Simulation summary

Ca₄Se₃S in R3m, no. 160
functional: r2SCAN+rVV10
calculated electronic band gap: 3.61 eV

PbBiO2Cl in Cmcm
functional: HSE06
calculated electronic band gap: 3.08 eV
measured: optical gap = 2.45 eV (at an unstated temperature, by diffuse reflectance, on a powder)

ilmenite-type ZnGeO₃ in R-3, no. 148
functional: HSE06
calculated electronic band gap: 4.45 eV

Na3FeO3 in P21/c
functional: HSE06
calculated electronic band gap: 3.77 eV

YCa₂O₃ in Immm, no. 71
functional: r2SCAN
calculated electronic band gap: 0.00 eV

Ta₂NiMg₂O₈ in C2/m, no. 12
functional: HSE06
calculated electronic band gap: 3.90 eV

BaSiO₃ in P-1, no. 2
functional: HSE06
calculated electronic band gap: 5.94 eV

Sr2YSbO6 in P21/c
functional: HSE06
calculated electronic band gap: 5.85 eV

AlNdBa₂O₅ in P2₁, no. 4
functional: DD-RSH-CAM
remark: 4f levels left out
calculated electronic band gap: 6.75 eV

Pb₃Sr₂O₈ in C2/m, no. 12
functional: HSE06
calculated electronic band gap: 2.45 eV

In2GeTe4 in I-4
functional: HSE06 with spin-orbit coupling
calculated electronic band gap: 0.99 eV

Bi₄Ba₃Li₄ in Immm, no. 71
functional: r2SCAN
calculated electronic band gap: 0.00 eV